First-principles data

Compound; Space group; experimental value; Functional; Incompressibility [GPa]
alpha-Cr; -; bulk modulus 200 GPa (bcc, powder, 300 K, XRD compression curve in DAC); AM05; 283
cubic perovskite TaKO3; -; bulk modulus 235 GPa (cubic perovskite, adiabatic); RPBE; 175
Bi2Ge3O9; No. 176; -; DFT (LDA); 61
IrEuGe3; No. 107; bulk modulus 101.4 GPa (powder, synchrotron XRD in neon); B3LYP; 82
bixbyite In2O3; Ia-3; bulk modulus 184 GPa (powder, synchrotron XRD in diamond anvil cell at room temperature); r2SCANh; 177
hcp Mg; No. 194; bulk modulus 35.4 GPa (isothermal); rev-vdW-DF2; 35
rock-salt KCl; -; bulk modulus 17.4 GPa (rocksalt, 293 K); PBE+D3; 19
AlNb2C MAX phase; -; bulk modulus 209 GPa (diamond-anvil cell X-ray diffraction); PBE0; 181
rhombohedral BiFeO3; R3c; bulk modulus 100 GPa (powder, synchrotron XRD in a diamond anvil cell at room temperature); r2SCAN, Reuss's bound, as under hydrostatic pressure; 106
rock-salt EuSe; -; bulk modulus 52 GPa (high-pressure compression); PBE+D3; 49
kosmochlor (CrNaSi2O6); -; bulk modulus 134 GPa (with a fitted pressure derivative of 2.0, by high-pressure x-ray diffraction, on a single crystal); B3LYP; 130
Al2Be3Si6O18 beryl; -; bulk modulus 170 GPa (beryl, single crystal, isothermal, single-crystal XRD compression); optB88-vdW; 174
SrN2O6; No. 205; bulk modulus 33.66 GPa (293 K, from ultrasonic elastic constants); AM05; 29
B2 AgLa; -; bulk modulus 48.9 GPa (270 K, from measured elastic constants); BEEF-vdW; 48
spinel Cr2ZnS4; No. 227; bulk modulus 96 GPa (300 K, synchrotron powder XRD in a diamond anvil cell with helium); AM05; 93
AlB2-type MgB2; P6/mmm; bulk modulus 151 GPa; PET-OMAD, Reuss's bound at 300 K, on a structure that the potential relaxed and DFT didn't; 147
wurtzite InN; P63mc; bulk modulus 144 GPa (wurtzite, X-ray diffraction); r2SCANh; 146
rhombohedral AlPrO3; -; -; HSEsol; 215
alpha-Li2IrO3; C2/m; bulk modulus 106 GPa (single crystal, synchrotron single-crystal XRD to 3.8 GPa); revPBE; 111
zircon-type TmPO4; -; bulk modulus 135 GPa (zircon, high-pressure powder XRD); B3LYP; 150
K2Ca(CO3)2; R-3m; bulk modulus 46.9 GPa (single crystal, 295 K, single-crystal and powder synchrotron XRD in a diamond anvil cell); MS2, Reuss's bound, as under hydrostatic pressure; 45
triclinic WCuO4; -; bulk modulus 139 GPa; DFT-PBEsol; 104
PbFeO4B; No. 62; -; DFT (r2SCAN); 69
eitelite Na2MgC2O6; -; bulk modulus 71.1 GPa (single crystal, synchrotron single-crystal XRD in a diamond-anvil cell to 13.7 GPa); revPBE+D3, Reuss's bound, as under hydrostatic pressure; 65